DFT results

formula; space group; case; theory; remark; result; observed
HgBr; I4/mmm, no. 139; -; SevenNet-0+D3(BJ) (machine-learned potential); -; formation energy from the elements -0.6 eV atom⁻¹; formation enthalpy = -206.94 kJ/mol for Hg2Br2 (β, tetragonal, 298.15 K)
CsLi2CuO2; I4/mmm, no. 139; -; DFT (PBEsol); -; formation energy from the elements -1.3 eV atom⁻¹; -
SnIn2Se4; I-4m2, no. 119; -; DFT (PBE); -; formation energy from the elements -0.4 eV atom⁻¹; -
Cd5ZnSSe5; Cm, no. 8; -; DFT (r2SCAN); -; calculated minimum direct band gap 1.135 eV; -
ordered Sc0.25Ga0.75N; P-6m2, no. 187; at 4.5 GPa; DFT-LDA; -; calculated band gap 1.4 eV; -
cinnabar-type HgSe; P3121, no. 152; +4.5% biaxial strain in the (10-10) plane; DFT (PBEsol); doubtful; calculated minimum direct band gap 0.692 eV; unstrained HgSe (F-43m): band gap = 0.0 eV (zero-gap material)
3C-SiC; -; +0.5% biaxial strain in the (001) plane; DFT (PBE); -; "energy relative to the unstrained structure 0.671 meV/atom; half-trace of the in-plane stress tensor (compression negative) 2.096 GPa"; -
AgCuCl2; P3m1, no. 156; +3.6% biaxial strain in the (0001) plane, other dimensions held; GFN1-xTB (tight binding); -; average electron effective mass 0.76 mₑ; -
wurtzite SiGe; P63mc; +2% uniaxial strain along [1-100]; DFT (r2SCAN); without LO-TO splitting; highest-frequency Γ mode without LO–TO splitting 410 cm^-1; Si0.5Ge0.5 (diamond-type random alloy, Fd-3m): highest zone-centre phonon = 490 cm⁻¹ (film, 300 K, Raman scattering)
HfTiNb2N4; P2/m, no. 10; +2% uniaxial strain along [010]; DFT (PBEsol); -; volume 11 A^3/atom; -
LiAlH4; I41/a, no. 88; -; DFT (PBEsol); -; volume 8 A^3/atom; LiAlH4 (P21/c): volume = 11.47 Å³/atom (diffraction)
SrZrO2Se; P4/mmm, no. 123; on the lattice of SrZrO2S; r2SCANh; -; calculated band gap 3.1 eV; -
Ni4GeSi3; Pm; +0.5% uniaxial strain along [100]; DFT (PBE); -; calculated band gap 0.0 eV; -
Cd2AsBr; P3m1, no. 156; +0.5% biaxial strain in the (0001) plane; DFT (PBE); -; "energy relative to the unstrained structure 0.372 meV/atom; half-trace of the in-plane stress tensor (compression negative) 0.380 GPa"; -
AuAgPb3; C2; on the lattice of AuAgSn3; DFT (r2SCAN); -; "average nearest-neighbour interatomic distance 2.815 Å; average distance from the Pb site to its first coordination shell 2.962 Å"; -
TiGeS3Se; P3m1, no. 156; on the lattice of SnGeS3Se; PBE+D3(BJ); -; "average nearest-neighbour interatomic distance 2.480 Å; average Ti-site bond length (6 nearest neighbors) 2.517 Å"; -
W3Mo; Cmmm; -; DFT (r2SCAN); -; volume 16 A^3/atom; -
YFe2Co; R-3m, no. 166; -; DFT (PBE); -; volume 15 A^3/atom; -
W2MoSe9; P-3m1, no. 164; -; DFT (r2SCAN); -; volume 30 A^3/atom; -
BaTaInSi2; Cmmm, no. 65; on the lattice of BaHfInSi2; DFT (PBE); -; electronic DOS in a window of about ±0.2 eV centered on the Fermi energy 0.721 states/eV per atom; -
Al3NO3; R-3m; +2% uniaxial strain along [0001], other dimensions held; DFT (PBEsol); -; calculated minimum direct band gap 3.984 eV; -
Sn3SiGe5C9; P31m, no. 157; +1% biaxial strain in the (0001) plane; DFT (PBEsol); -; average electron effective mass 0.32 mₑ; -
α-GeTe; R3m, no. 160; -0.8% biaxial strain in the (0001) plane; MACE-MPA-0 (machine-learned potential); -; "energy relative to the unstrained structure 0.764 meV/atom; half-trace of the in-plane stress tensor (compression negative) -0.526 GPa"; -
GeSb2Te4; -; sheet, -0.75% biaxial strain in its plane; MS2; -; calculated band gap 0.5 eV; -